zinc-blende ZnS by DFT-r2SCAN => total (electronic + ionic) dielectric constant 8.5 [expt.: static permittivity = 8.32 (cubic)]
YLu3O3S3 (Pm, monoclinic) by DFT-PBEsol => average Y nearest-neighbor distance 2.234 Å, average Lu nearest-neighbor distance 2.215 Å
RbAgF3 (I4/mcm, tetragonal), Ba-on-Rb substitution, sublattice concentration 1/6 by DFT (LDA) => D(E) averaged from about 0.4 eV below to about 0.4 eV above EF 0.298 states/eV per atom
MoReS4 (Pm, monoclinic) by PBE+D3(BJ) => cell volume per atom 17.0 Å³/atom
PtCu2 (I4/mmm, tetragonal) by rev-vdW-DF2 => D(E) averaged from about 0.2 eV below to about 0.2 eV above EF 0.370 states/eV per atom, average Fermi velocity 7.963 10⁵ m/s
LiLaCdP2 (Pmmm, orthorhombic) by MS2 => D(E) averaged from about 0.4 eV below to about 0.4 eV above EF 0.268 states/eV per atom
GaSb (gallium antimonide), (110)-oriented surface, thickness t = 11.0 Å by SCAN => E_vac − E_CBM 4.14 eV [expt.: electron affinity = 4.06 eV (single crystal, (110) face, photoelectric threshold minus gap)]
TiPdGe (P31m, trigonal), neutral Ti vacancy, 27-atom supercell by DFT-PBEsol => mean outward relaxation of the nearest neighbours around the defect 0.005 Å, maximum host-atom displacement 0.561 Å
Ta2O5 (Pmmn), Mo substituting for Ta, 12.5% Mo by DFT-PBE (remark: doubtful) => total spin magnetic moment of the cell 1.001 μ_B, max. atomic spin moment ms 0.783 μ_B
Cu2WS2Se2 (P2, monoclinic) by PET-OMat-S+D3(BJ) (machine-learned potential) (remark: without LO-TO splitting) => maximum zone-center phonon frequency (no LO-TO splitting) 440 cm⁻¹
alpha-germanium monoselenide, atomically thin sheet, thickness of 4 layers by DFT-r2SCAN => ionization energy 4.71 eV [expt.: GeSe (orthorhombic layered, Pnma): ionisation energy = 5.48 eV (XPS)]
ordered Hf0.5Ti0.5Si (R-3m, rhombohedral), Nb-on-Ti substitution, sublattice concentration 1/8 by DFT-r2SCAN (remark: doubtful: it includes the strain energy of another functional's geometry) => substitutional energy 0.31 eV
Ba2S3(110) (I41md, tetragonal), thickness t = 6.5 Å by DFT-PBEsol => E_vac − E_CBM 2.36 eV
ordered CdSe0.5Te0.5 (P3m1, trigonal), Sb-on-Se substitution, sublattice concentration 1/9 by DFT-PBEsol => substitutional energy 1.88 eV
TiMo3N4 (P63/mmc), neutral Ti vacancy, 32-atom cell by DFT-PBEsol => D(E) averaged from about 0.4 eV below to about 0.4 eV above EF 0.435 states/eV per atom
NiCuAl(110) (Imm2, orthorhombic), thickness t = 10.5 Å by DFT (LDA) => D(E) averaged from about 0.2 eV below to about 0.2 eV above EF 0.486 states/eV per atom
NiCu (P-6m2), (11-20) surface, 4.9 Å film by DFT-PBEsol => mean nearest-neighbor separation 2.381 Å, distance between the top and bottom atomic planes of the slab 3.624 Å, minimum interatomic distance 2.348 Å
Ni3Al5 (P4/mmm, tetragonal) by DFT-PBEsol => D(E) averaged from about 0.4 eV below to about 0.4 eV above EF 0.319 states/eV per atom
WMoReS6 (Cm), sheet, 2 layers by r2SCAN+D3(BJ) => mean nearest-neighbor separation 2.383 Å, thickness d from the bottommost to the topmost atom 9.279 Å, mean layer spacing 6.136 Å
Mo2Se2TeS, atomically thin sheet by DFT-PBE => mean nearest-neighbor separation 2.552 Å, thickness d from the bottommost to the topmost atom 3.792 Å, cell parameter a 6.583 Å, b lattice parameter 6.849 Å, average bond length from Te to its 3 closest atoms 2.795 Å, average bond length from S to its 3 closest atoms 2.526 Å
Na2CdPb (F-43m), (110) surface, 5.3 Å film by DFT-r2SCAN (remark: doubtful: it includes the strain energy of another functional's geometry) => surface energy σ 0.33 J m-2
TaVO5 (Pnma, orthorhombic), Ti-on-vanadium substitution, sublattice concentration 1/4 by DFT-r2SCAN (remark: doubtful) => total spin magnetic moment of the cell 0.500 μ_B, max. atomic spin moment ms 0.084 μ_B
HfNbC2(010) (Pmmn, orthorhombic), thickness t = 9.1 Å by WC => D(E) averaged from about 0.2 eV below to about 0.2 eV above EF 0.233 states/eV per atom
ordered AlAs0.25Sb0.75 (P-43m, cubic) by PBE+D3(BJ) => formation enthalpy -0.14 eV per atom
PtSeTe(11-20) (P3m1, trigonal), thickness t = 9.8 Å by DFT-PBE => work function Φ 4.96 eV
CdIn2Se4 (cadmium indium selenide) (I-42m, tetragonal), (101)-oriented surface, thickness t = 15.5 Å by DFT-PBEsol => E_vac − E_CBM 4.87 eV
Ta2TiC3(10-10) (P-3m1, trigonal), thickness t = 10.8 Å by DFT-r2SCAN (remark: doubtful: it includes the strain energy of another functional's geometry) => surface energy σ 3.93 J m-2
ScInAl2N4 (I-4, tetragonal), Ge-on-In substitution, sublattice concentration 1/4 by DFT-r2SCAN => substitutional energy 1.72 eV
CdZnSSe(11-20) (R3m, rhombohedral), thickness t = 10.0 Å by HSE06@PBE => E_vac − E_CBM 3.82 eV
SnPtS2Se2 (P-3m1, trigonal) by PBE+D3(BJ) => D(E) averaged from about 0.4 eV below to about 0.4 eV above EF 0.172 states/eV per atom
Mn2V2O7 (manganese pyrovanadate) (C2/m, monoclinic) by DFT-r2SCAN => bulk modulus B0 116 GPa
W2S3Se (P3m1), neutral W vacancy (next to 6 S), 24-atom cell, from the pure elements by r2SCAN+rVV10 (remark: doubtful: it includes the strain energy of another functional's geometry) => formation energy 6.47 eV